Simulation summary

Calculations on ordered Cd0.5Zn0.5O (R3m) (ε_biax = -1% in the (11-20) plane) with SevenNet-l3i5+D3(BJ) (machine-learned potential) yield a volume of 14.2 Å³ per atom.
Calculations on NaBiHf2O6 (P4/mmm) (at 5 GPa) with PBEsol yield a volume of 13.2 Å³ per atom.
When PbZrO3 (Pbam) is measured, the volume is 14.25 Å³/atom (300 K, diffraction). Calculations on rhombohedral PbZrO3 (R3m) with WC yield a volume of 14.5 Å³ per atom.
Calculations on AuCu3Sn4 (C2/m) (ε_biax = +1.6% in the (001) plane) with PBE yield a volume of 21.3 Å³ per atom.
With r2SCAN, we obtain for Ta2W2CN3 (Imm2) (under uniaxial strain of +2.4% in the [100] direction) a volume of 10.8 Å³ per atom.
Calculations on Co2CS (Pmn2_1) with PET-OMat-S (machine-learned potential) yield a volume of 11.1 Å³ per atom.
With vdW-DF-cx, we obtain for ordered Sn0.5Ge0.5S (Cmc2_1) a volume of 22.7 Å³ per atom.
Calculations on SiNbAlC (P-3m1) with PBEsol yield a volume of 13.4 Å³ per atom.
Calculations on CuSnO2 (P4mm) with PBE+D3(BJ) yield a volume of 15.3 Å³ per atom.
With PET-MAD-S 1.6 (machine-learned potential), we obtain for Cu3FeSi4 (R3) (at 7.5 GPa) a volume of 11.5 Å³ per atom.
With RPBE, we obtain for GePbCSn (P3m1) (ε_biax = +3% in the (0001) plane) a volume of 27.3 Å³ per atom.
Calculations on WCoSi (Pnma) with rVV10 yield a volume of 12.8 Å³ per atom.